Bi₂O₃ (space group Pa3̄), ion: Cu, by: interstitial, directions: 1 by HSE06 (on a learned potential's structures, which DFT didn't relax again where its forces were small, with any size correction from that potential's own relaxations, and in HSE06's lattice) (remark: here with no correction for the supercell's size) → migration barrier for interstitial Cu along the easiest path, by HSE06 0.86 eV
CoNi₃Si₈ (space group Pm3̄m) by r²SCAN → volume 12.8 Å³/atom
W7S30 (space group P1) by HSE06+D3 → calculated least direct gap 2.65 eV, calculated band gap with spin-orbit coupling 2.30 eV, density 4.71 g/cm³, energy above competing phases 46 meV/atom
In5O5(OH)Cl4 (space group P21/m) by G0W0 with spin-orbit coupling → calculated band gap 3.74 eV
Zr2TaN3 (space group I4/mmm), neutral N vacancy, N-rich by r²SCAN → defect formation energy 1.03 eV
Y₈Ir₂₄B₅ (space group Pm3̄m) by r²SCAN → energy of formation -0.70 eV/atom
Eu4WO7 (space group P21) by HSE06 → calculated band gap 0.94 eV
Sc₂CoRhGe₂ (201) (space group P2₁/m) by r²SCAN → surface energy 1.72 J/m2
KMn₂(PO₄)₃ (space group R3̄c) by r²SCAN+U → density 3.29 g/cm³, energy above competing phases 8 meV/atom
Ca₈Ge₁₁OsO₃₂ (space group C2/m) by r²SCAN (remark: the magnetic order is undecided) → largest atomic moment 0.99 μB, magnetisation 0.00 T, lead of parallel spins over the best other order 0.0 meV per magnetic atom
Ag₂Al₂Te₃Se (space group C2) by r²SCAN+rVV10 → shear modulus 17 GPa, Young's modulus 46 GPa
Be₃CdPo₄ (space group I4̄2m) by r²SCAN+rVV10 → density 7.29 g/cm³, energy above competing phases 30 meV/atom, cohesive energy 2.98 eV/atom
Na₈Mg₂In₄SnGeTeSe₄S₁₁ (space group P1) by r²SCAN → bulk modulus 47 GPa
delafossite AgAlO₂ (space group R3̄m) by r²SCAN+rVV10 → shear modulus 63 GPa, Young's modulus 169 GPa
spinel Cd₂SiO₄ by r²SCAN+rVV10 → bulk modulus 181 GPa; vs measured: Cd2SiO4 (Fddd): bulk modulus 119.5 GPa (by diffraction, on a single crystal)
Se5S (space group C2) by r²SCAN+rVV10 → volume 26.5 Å³/atom